Calculated properties

Within PBE0@PBE, tetragonal SnCdO2 (P4mm) (pressure: 4 GPa) is found to have a calculated Eg of 1.27 eV.

Within MACE-MPA-0 (machine-learned potential), rhombohedral Li2NbBiO6 (R3) is found to have an elastic stiffness coefficient c44 of 18.00 GPa, a Hill-averaged Poisson ratio of 0.327, a longitudinal wave velocity of the polycrystalline aggregate of 4.557 km s⁻¹, a polycrystalline transverse sound velocity of 2.311 km s⁻¹ and a Debye characteristic temperature from elastic data of 332.8 K.

Experiment gives unstrained K2TaCl6 (Fm-3m) a volume of 27.72 Å³/atom (293 K, diffraction). cubic K2TaCl6 (potassium hexachlorotantalate(IV)) (Fm-3m) (+2% axial strain in the [110] direction) was studied in r²SCAN, where its average volume per atom equals 26.9 Å³ per atom.

Experiment gives unstrained Ni (fcc, Fm-3m) a saturation moment per atom of 0.61 μB (298 K). Within GGA-PBEsol, fcc nickel (uniaxial [110] strain of -2.25%, laterally clamped) is found to have a magnetic moment of 0.65 μ_B/atom.